Computed values

- Er5Pd2Te in I4/mcm, #140: r2SCAN bulk modulus K 70 GPa
- CaVO2 in R-3m, #166: r2SCAN bulk modulus K 151 GPa
- orthorhombic europium manganite: r2SCAN bulk modulus K 182 GPa [experiment: bulk modulus = 170 GPa (orthorhombic perovskite, 300 K, synchrotron powder XRD in diamond anvil cell)]
- YBiRu2O7 in Imma, #74: r2SCAN bulk modulus K 188 GPa
- Ti2TcCo in Fm-3m, #225: r2SCAN bulk modulus K 189 GPa
- L21 MgNi2Sn: r2SCAN bulk modulus K 130 GPa
- Cs2Rh3S6 in C2/m: r2SCAN bulk modulus K 54 GPa
- Y3InTe2 in Immm, #71: r2SCAN+rVV10 bulk modulus K 61 GPa
- Hf3Pd4P3 in Pnma, #62: r2SCAN bulk modulus K 184 GPa
- Hf15ReO32 in P1: r2SCAN bulk modulus K 196 GPa
- W2O3(PO4)2 in P21/m, #11: r2SCAN bulk modulus K 63 GPa
- ZnCoFe4O8 in R3m: r2SCAN+U bulk modulus K 188 GPa
- ZrGaGe in Cmcm: r2SCAN bulk modulus K 112 GPa
- ZnSnF6 in R-3: r2SCAN+rVV10 bulk modulus K 37 GPa
- Ta5VC6 in C2/m: r2SCAN bulk modulus K 316 GPa
- HfTi2O6 in Pbcn, #60: r2SCAN+rVV10 bulk modulus K 204 GPa
- Y2PdAl in P4/mmm, #123: r2SCAN bulk modulus K 77 GPa
- SrIrGa3 in Cmcm, #63: r2SCAN bulk modulus K 77 GPa
- Sc6Se2S in P21/c: r2SCAN bulk modulus K 76 GPa
- BiSc3Te2 in C2/m, #12: r2SCAN+rVV10 bulk modulus K 68 GPa
- manganese(II) aluminate spinel: r2SCAN+U bulk modulus K 199 GPa [experiment: bulk modulus = 200 GPa (single crystal, Brillouin scattering)]
- CdBeSe2 in Pna21, #33: r2SCAN+rVV10 bulk modulus K 66 GPa
- Ti5Mn7 in P-3m1, #164, non-spin-polarized: r2SCAN bulk modulus K 215 GPa
- LiTi2Ir3 in P4/mmm, #123: r2SCAN bulk modulus K 205 GPa
- AgMg2InS4 in Cm, #8: r2SCAN+rVV10 bulk modulus K 56 GPa
- CuRuO4 in Pnc2, #30: r2SCAN bulk modulus K 191 GPa
- Ba24Sr7MnO32 in R3m, #160: r2SCAN bulk modulus K 72 GPa
- YAlSiO5 in Pbam, #55: r2SCAN bulk modulus K 214 GPa
- WMoO6 in Amm2: r2SCAN bulk modulus K 130 GPa
- stannite-type copper cadmium tin selenide: r2SCAN+rVV10 bulk modulus K 64 GPa
- ZrMnPt6 in P4/mmm, #123: r2SCAN bulk modulus K 231 GPa
- Zr2Ni3 in Fdd2, #43: r2SCAN bulk modulus K 157 GPa